Computed values

With DFT (PBEsol), we obtain for SnSi4C5 (space group Cm) (-1% uniaxial strain along [010]) an electron effective mass of 0.29 m_0. With PET-OMAD-S (machine-learned potential), we obtain for Sr3Ca3Au2ZnHg (space group Amm2) (-1.2% biaxial strain in the (001) plane) a volume per atom of 30 A^3/atom. With MACE-MPA-0 (machine-learned potential), we obtain for KYHf2O6 (space group P4/mmm) a lowest zone-center optical phonon frequency (negative if imaginary) of -154.2 1/cm. With DFT (LDA), we obtain for YSc2AlN4 (space group Cm) (remark: doubtful: the gap is so narrow that the bands may be inverted) an electron effective mass of 0.25 m_0. With DFT (PBEsol), we obtain for Ga3AlO6 (space group Cm) (+1.6% biaxial strain in the (001) plane, other dimensions held) a theoretical smallest direct gap of 2.496 eV. Experimentally, Al0.5Ga1.5O3 (alloy, monoclinic beta, C2/m) has a band gap of 5.15 eV (film, XPS energy loss onset). Calculations on Ba3SrO2I4 (space group Cm) (-3.6% uniaxial strain along [010], other dimensions held) with HSE06@PBE yield a theoretical energy gap of 4.2 eV. With DFT (r2SCAN), we obtain for In<sub>2</sub>O (indium suboxide) (space group Pn-3m, no. 224) a volume per atom of 21 A^3/atom. Calculations on Nb1 O8 Si2 Zr1 (space group I-4m2, no. 119) (ε<sub>biax</sub> = +1.5% in the (110) plane) with PET-OMAD-S (machine-learned potential) yield a volume per atom of 11 A^3/atom. Calculations on Co1 Mg1 O2 (space group P3m1, no. 156) with DFT (PBEsol) (remark: not the ground state) yield a mass density of 4.164 g/cm³, a mean nearest-neighbour distance of 1.947 angstrom, a unit cell dimension a of 3.238 angstrom, a cell length c of 20.25 angstrom and a mean bond length between the Co site and its 4 nearest neighbours of 1.954 angstrom. Calculations on C1 Ga2 Mn6 N1 (space group P4/mmm, no. 123) (under uniaxial strain of -2.25% in the [001] direction) with PET-OMat-S (machine-learned potential) yield a volume per atom of 11 A^3/atom. With DFT (PBE), we obtain for Ge1 Si1 Sn2 (space group Pm, no. 6) (+3.6% [010]/[100] shear strain) a DOS near E<sub>F</sub> (about ±0.4 eV) of 0.098 states/eV per atom, a strain energy per atom of 3.691 meV/atom and a τ of 1.151 GPa. With PET-OMat-S (machine-learned potential), we obtain for C6 Yb1 (space group P6<sub>3</sub>/mmc, no. 194) (ε<sub>biax</sub> = -0.75% in the (0001) plane) (remark: without LO-TO splitting) a highest Γ-point phonon frequency of 1526 1/cm. Experiment gives unstrained C6 Yb1 (stage-1 graphite intercalation compound, P63/mmc) a highest zone-centre phonon of 1515 cm⁻¹ (300 K, micro-Raman). Calculations on D019 V3Sn (space group P63/mmc) with DFT (PBE) yield a DOS near E<sub>F</sub> (about ±0.2 eV) of 1.335 states/eV per atom. With DFT (PBE), we obtain for Fe1 Mn1 Pd1 (space group P3m1, no. 156) (remark: not the ground state) a DOS near E<sub>F</sub> (about ±0.2 eV) of 0.750 states/eV per atom, an average Fermi velocity of 3.767 10⁵ m/s, a spin polarization near the Fermi level of -56.05 % and a largest local magnetic moment (spin contribution) of 3.707 Bohr magnetons. With PET-OMat-S (machine-learned potential), we obtain for Pd2Pt2GeSi3 (space group Pm) a lowest zone-center optical phonon frequency (negative if imaginary) of 48.56 1/cm. Calculations on gamma-TeO2 (space group P212121) (-1.5% biaxial strain in the (001) plane) with DFT (PBE) yield a volume per atom of 16 A^3/atom. Experimentally, unstrained TeO2 (P212121) has a volume of 15.23 Å³/atom (diffraction). Calculations on rock-salt barium selenide with SevenNet-0 (machine-learned potential) yield a v<sub>L</sub> (polycrystal) of 3.707 km s⁻¹, an aggregate shear-wave velocity V<sub>S</sub> of 2.020 km s⁻¹ and an elastic Debye temperature θ<sub>D</sub> of 201.6 K. With DFT (LDA), we obtain for TiSiO4 (space group Cmmm) (remark: without LO-TO splitting) a highest Γ-point phonon frequency of 870 1/cm. With DFT (PBEsol), we obtain for Pb2 W1 (space group P6<sub>2</sub>22, no. 180) ((0001) plane strained biaxially by +2%, remaining dimensions unchanged) a mean nearest-neighbour distance of 2.972 angstrom, a shortest bond length from Pb to its first coordination sphere of 2.972 angstrom and a longest Pb bond length in the first coordination shell of 3.830 angstrom. With DFT (LDA), we obtain for Al1 As2 Ga2 Sb1 (space group P3m1, no. 156) a bulk modulus K of 66 GPa. With DFT (PBE), we obtain for Ti3Hf2C2N3 (space group I4/mmm) (+1.6% biaxial strain in the (001) plane) a (001) out-of-plane strain of -0.631 %. Calculations on AuBr (space group P42/ncm) (+2% uniaxial strain along [100]) with PBE+D3(BJ) yield a cell length c of 12.26 angstrom, a mass density of 8.397 g/cm³, a mean nearest-neighbour distance of 2.482 angstrom, a shortest bond length from Br to its first coordination sphere of 2.482 angstrom, a longest Br bond length in the first coordination shell of 2.482 angstrom and a mean strain normal to the load axis of -0.825 %. In the lab, unstrained AuBr (P42/ncm) shows a = 4.296, c = 12.146 Å (diffraction). In the lab, unstrained AuBr (tetragonal) shows a density of 8.2 g/cm³ (298 K). Calculations on C1 Ta1 W1 (space group P3m1, no. 156) with DFT (PBEsol) (remark: without LO-TO splitting) yield a highest Γ-point phonon frequency of 682 1/cm. With DFT (PBEsol), we obtain for Cl6 Cs1 Ge2 K1 (space group P4/mmm, no. 123) (external pressure of 3 GPa) a volume change of -7.747 %.